Calculated properties

- zinc silicon nitride in I-42d, #122: PBEsol total (electronic + ionic) dielectric constant 9.6
- MgRh5 in P-62m, +2% biaxial strain in the (0001) plane: LDA electronic DOS in a window of about ±0.2 eV centered on the Fermi energy 1.178 states/eV per atom, E_strain 13.28 meV per atom, average in-plane stress (σxx + σyy)/2 (tensile > 0) 7.790 GPa
- SrCaIr4Ge4 in Cmmm, #65: r2SCAN ΔEf -0.72 eV/atom
- B2 PdAl in Pm-3m, +2.4% biaxial strain in the (001) plane: HISS calculated band gap 0.00 eV
- TiZn2Si in P4/mmm, -1% biaxial strain in the (001) plane: PBEsol+DMFT largest screened d-shell local moment in the paramagnetic phase 0.151 Bohr magnetons, largest instantaneous d-shell magnetic moment 1.693 Bohr magnetons, quasiparticle mass enhancement 1.139
- HfTi2GeO8 in Immm: DSH calculated band gap 4.41 eV
- Pd2Cd5Au in Cmmm: r2SCAN (remark: without LO-TO splitting) ω_max(Γ) 170 cm⁻¹
- TiCo2Al2 in I4/mmm, #139, 4 GPa: PBEsol volume per atom 12.7 Å^3/atom
- Ag2CdGeTeSe3 in Cm, #8: MS0 volume per atom 27.6 Å^3/atom
- CsTlIn2I4 in P2/m, #10, uniaxial strain ε = -1% along [010]: PBEsol calculated minimum direct band gap 1.820 eV
- SnTaNbO6 in Cm, #8, (001)-plane biaxial strain: -1%: r2SCAN (remark: without LO-TO splitting) ω_max(Γ) 857 cm⁻¹
- Ga2Al3N5 in I4/mmm, #139, [110], [001] shear strain component = +3.6%: PBEsol+D3(BJ) calculated band gap 1.83 eV; vs experiment: Al0.6Ga0.4N (alloy, wurtzite, P63mc): band gap = 4.72 eV (film, 295 K, optical transmission)
- B5N4Sb in I-4, #82: PBEsol frequency of the lowest Γ-point optical mode (negative values denote imaginary frequencies) 294.7 cm⁻¹, relative permittivity εr (electronic contribution, averaged over directions) 7.359, average linear thermal expansion coefficient at room temperature 4.746 ×10⁻⁶ K⁻¹, linear thermal expansion coefficient perpendicular to the c axis at room temperature 5.507 ×10⁻⁶ K⁻¹, linear thermal expansivity along c at room temperature 3.224 ×10⁻⁶ K⁻¹, Grüneisen parameter at room temperature 1.296
- BeCN2 in I-42d, #122, 3 GPa: r2SCAN (remark: without LO-TO splitting) ω_max(Γ) 2215 cm⁻¹
- SnTiF6 in Fm-3m, #225: PBEsol volume per atom 19.2 Å^3/atom
- SrCa2LaIr in P4/mmm, #123: PBEsol volume per atom 35.5 Å^3/atom
- BaSrYAsO6 in F-43m, #216: r2SCAN total (electronic + ionic) dielectric constant 23.5
- Fe3Al in Fm-3m: revTPSS electronic DOS in a window of about ±0.2 eV centered on the Fermi energy 0.860 states/eV per atom, average band velocity magnitude at EF 2.602 10⁵ m/s, spin polarization around the Fermi energy -51.58 %, largest on-site spin moment 2.343 Bohr magnetons; vs experiment: ordered moment = 1.46 μB (D03, for Fe, Fe1 site)
- CsMgSbBr6 in P312, #149, 6 GPa: LDA relative permittivity εr (electronic contribution, averaged over directions) 4.382, n_avg (long-wavelength limit, mean over directions) 2.093, refractive index difference ne − no -0.084
- WSSe in P-3m1, #164, (0001)-plane biaxial strain: -1.6%: GFN1-xTB (tight binding) E_strain 6.528 meV per atom, average in-plane stress (σxx + σyy)/2 (tensile > 0) -3.741 GPa
- LiMg2Ir3Ni3Ga3 in Imm2, #44: PET-OMat-S (machine-learned potential) polycrystalline transverse sound velocity 2.328 km/s, θD from elastic constants 327.6 K
- Pb3SnS3Se in R3m: PET-OMAD-S (machine-learned potential) K0 53 GPa
- aluminum niobate in P2/c, #13: PBEsol total (electronic + ionic) dielectric constant 23.0; vs experiment: AlNbO4 (C2/m): static permittivity = 12 (ceramic, at microwave frequency)
- Ge2Si3 in P6_3/mmc, #194: AM05 electronic DOS in a window of about ±0.2 eV centered on the Fermi energy 0.350 states/eV per atom
- RbCdYF6 in P312, #149: r2SCAN volume per atom 20.0 Å^3/atom
- CuIn2SnBi in P3m1, #156, constrained to the AuIn2SnBi lattice: r2SCAN calculated band gap 0.00 eV
- Ta4CoSi in I422, #97, uniaxial strain ε = +1.6% along [110]: PBEsol frequency of the lowest Γ-point optical mode (negative values denote imaginary frequencies) 90.83 cm⁻¹
- TiTeSe2S2 in P-1, #2, (100)-plane biaxial strain: +3.6%: HSE06+D3(BJ) volume per atom 23.3 Å^3/atom
- CoCuSn2 in P-3m1, #164: r2SCAN phonon-limited basal-plane resistivity at room temperature 9.432 μΩ-cm, e-ph resistivity at room temperature (I ∥ c) 27.78 μΩ-cm, λep 0.373, conduction-electron mean free path at room temperature 8.169 nm
- Ca2GeS3 in P-3m1, #164: PBEsol relative permittivity εr (electronic contribution, averaged over directions) 7.681, n_avg (long-wavelength limit, mean over directions) 2.772
- Li5Pt in P4/mmm, #123: HSE06 electronic DOS in a window of about ±0.2 eV centered on the Fermi energy 0.283 states/eV per atom
- Ca3Bi2Se6 in R-3m, #166: HSE06 calculated minimum direct band gap 1.509 eV